{"compound": "In3AsS2", "space_group": "Immm", "system": "(110) slab", "method": "r2SCAN", "WF [eV]": 4.10}
{"compound": "La3Pd4Zn4", "space_group": "Immm", "method": "PBEsol", "bulk elastic modulus [GPa]": 91}
{"compound": "Sr16Cr7VSb8O48", "space_group": "I4/m", "method": "r²SCAN+U", "maximum local magnetic moment [μB]": 2.43, "net magnetization [T]": 0.01, "min(E_non-FM) − EFM [meV per magnetic atom]": -2}
{"compound": "Sc3AsS2", "space_group": "Immm", "system": "neutral Sc vacancy defect", "method": "r²SCAN+rVV10", "vacancy-induced change in total magnetic moment [μB]": 0.00}
{"compound": "Gd3MgO", "space_group": "Pm-3m", "method": "r2SCAN", "total magnetic moment per atom [Bohr magnetons per atom]": 0.00}
{"compound": "SnVO4", "space_group": "P-1", "method": "r²SCAN+U", "remark": "the magnetic order is undecided", "total magnetic moment per atom [Bohr magnetons per atom]": 0.17}
{"compound": "NbW4", "space_group": "R-3m", "system": "slab: large", "method": "RPBE", "E_ads(H) from RPBE [eV]": -0.75, "E_ads of OH (RPBE) [eV]": -1.091, "energy of adsorption of H minus that of OH using the Hammer–Hansen–Nørskov revised PBE (RPBE) functional [eV]": 0.34}
{"compound": "β-tellurium trioxide", "method": "HSE06", "mean atomic volume [Å³ per atom]": 11.5, "expt.": "volume 11.35 Å³/atom (diffraction)"}
{"compound": "Cu5S4", "space_group": "P3m1", "method": "r²SCAN+rVV10", "total magnetic moment per atom [Bohr magnetons per atom]": 0.00}
{"compound": "Ag2CdGeS4", "space_group": "Pna2_1", "method": "r2SCAN", "D_calc [g/cc]": 4.76, "energy above the lowest-energy combination of other phases [meV per atom]": -14, "energy of cohesion [eV/atom]": 3.26, "expt.": "density 4.827 g/cm³ (orthorhombic, Pna2_1, X-ray density)"}
{"compound": "Sr2MoO4", "space_group": "Cmce", "method": "r²SCAN+U", "D_calc [g/cc]": 5.49, "energy above the lowest-energy combination of other phases [meV per atom]": -6}
{"compound": "Ag4TeSe5", "space_group": "P-1", "method": "r2SCAN", "formation enthalpy [eV/atom]": -0.04}
{"compound": "Sc5Se6", "space_group": "C2/m", "method": "r2SCAN", "mean atomic volume [Å³ per atom]": 21.9}
{"compound": "Sr4Ca11VO16", "space_group": "I4/mmm", "method": "r2SCAN", "remark": "the magnetic order is undecided", "maximum local magnetic moment [μB]": 2.34, "net magnetization [T]": 0.08, "min(E_non-FM) − EFM [meV per magnetic atom]": 0.0}
{"compound": "ordered Mg0.6Hg0.4S", "space_group": "I-4m2", "method": "r²SCAN+rVV10", "formation enthalpy [eV/atom]": -1.06}
{"compound": "alpha-tetraphosphorus trisulfide diiodide", "method": "r²SCAN+rVV10", "formation enthalpy [eV/atom]": -0.15}